## 2H-gallium antimonide
HSE06 results
calculated minimum direct energy gap: 0.71 eV
experiment: GaSb (P63mc): band gap = 0.84 eV (nanostructure, monochromated valence EELS onset)

## Ag2CdGeTe2Se2 in C2
HSE06 results
calculated minimum direct energy gap: 0.79 eV

## BaNiO3 (barium nickelate) in Pnma, non-spin-polarized
r2SCAN+U results
calculated minimum direct energy gap: 2.02 eV

## PtI2 (platinum diiodide) in R-3
HSE06 results
calculated minimum direct energy gap: 2.06 eV